At the r2SCAN level, BaZrIrAl (space group F-43m, cubic) (remark: doubtful: the cell is unstable against strain in DFT) shows a C11 of 143.0 GPa, a C12 of 81.37 GPa and a C44 of -17.85 GPa. At the LDA level, MgMnSe2 (space group P-4m2) (at 6 GPa) shows a largest on-site spin moment of 4.317 Bohr magnetons. According to HSE06, BaAu₂P₄ (space group Fddd, orthorhombic) (at a pressure of 6 GPa) has a unit-cell edge length a of 6.473 Å, a b-axis length of 8.589 Å, a unit-cell edge length c of 20.80 Å, a theoretical density of 7.527 g/cm³, a nearest-neighbor distance averaged over all atoms of 2.375 Å and a minimum distance from P to its nearest neighbors of 2.179 Å. In the lab, BaAu2P4 (Fddd) shows a = 6.517, b = 8.867, c = 21.844 Å (293 K, diffraction, on the paper's own axes). At the PBEsol level, RuGa₂Al₆ (space group P-62m, hexagonal) shows a near-Fermi-level density of states (DOS, window half-width ≈ 0.2 eV) of 0.278 states/eV per atom, a Voigt–Reuss–Hill shear modulus of 52.42 GPa, a Hill-averaged Young's modulus of 133.5 GPa, a C11 of 194.4 GPa, a C12 of 74.90 GPa and a C13 of 59.12 GPa. At the PBEsol level, MnRh₂Pb₄ (space group P4/mmm, tetragonal) (remark: not the ground state) shows a bulk elastic modulus of 90 GPa. According to r2SCAN, VHfTaO₆ (space group P4₂nm, tetragonal) has a largest on-site spin moment of 1.826 Bohr magnetons. At the HSE06 level, BaCaAl4O8 (space group Pm) shows a strong-absorption onset (α = 10 μm⁻¹) of 6.926 eV, a reflectance (589 nm) of 7.256 %, a refractive index n (λ = 589 nm) of 1.737, an optical extinction coefficient at a wavelength of 589 nm of 0.000, a refractive index n (λ = 193 nm) of 2.020 and an optical extinction coefficient at a wavelength of 193 nm of 0.048. At the LDA level, Ti4MgSiC2 (space group P-6m2) shows an average volume per atom of 13.5 Å³ per atom. At the r2SCAN+D3(BJ) level, Ti2SnSSe5 (space group Cm) shows a near-Fermi-level density of states (DOS, window half-width ≈ 0.2 eV) of 0.168 states/eV per atom. At the r2SCAN+rVV10+SOC level, CsCuF6 (space group R-3) (remark: doubtful) shows a harmonic mean of the directional hole effective masses of 7.241 m0. According to r2SCAN, Pd₃Cu₃Au₂ (space group Cmmm, orthorhombic) has a near-Fermi-level density of states (DOS, window half-width ≈ 0.2 eV) of 0.405 states/eV per atom. According to MN15-L, cuprous ferrite (CuFeO₂) (space group P6₃/mmc, hexagonal) (moments aligned in the same direction) has a largest on-site spin moment of 4.198 Bohr magnetons. In the lab, CuFeO2 (delafosite, R-3m) shows an ordered moment of 4.4 μB (for Fe).